DFT results

BEEF-vdW gives CaZrWO6 (#149) a volume per atom of 14.0 A^3/atom. rev-vdW-DF2 predicts that ordered NiSCl0.5I0.5 (#25) has a volume per atom of 20.4 A^3/atom. GGA-PBEsol gives Ti2FePtCo2Al2 (#115) a volume per atom of 12.7 A^3/atom. HSE06 hybrid DFT gives CrV2CN2 (#69) (remark: doubtful) a volume per atom of 8.8 A^3/atom. r2SCAN meta-GGA predicts that MgSbAlTe4 (#82) has a volume per atom of 35.5 A^3/atom. When BaVAs2O8 (P21/c) at ambient pressure is measured, the volume is 13.99 Å³/atom (diffraction). r2SCAN meta-GGA gives BaVAs2O8 (#12) (at 10 GPa) a volume per atom of 12.5 A^3/atom. As measured, SiC (P3m1) at ambient pressure has a volume of 10.34 Å³/atom (diffraction). PET-MAD-S 1.6 (machine-learned potential) gives 21R-silicon carbide (at 4 GPa) a volume per atom of 10.2 A^3/atom. HISS gives V8N (#136) a volume per atom of 12.0 A^3/atom. WC predicts that CaIn3 (#221) has a volume per atom of 25.2 A^3/atom. HSE03+SOC predicts that W2RuCo2Si4 (#156) has a volume per atom of 14.3 A^3/atom. PET-MAD-S 1.6 (machine-learned potential) gives stannite Cu2HgSnS4 a volume per atom of 21.3 A^3/atom. GGA-PBEsol gives Cr4NiGaS8 (#216) a volume per atom of 16.4 A^3/atom.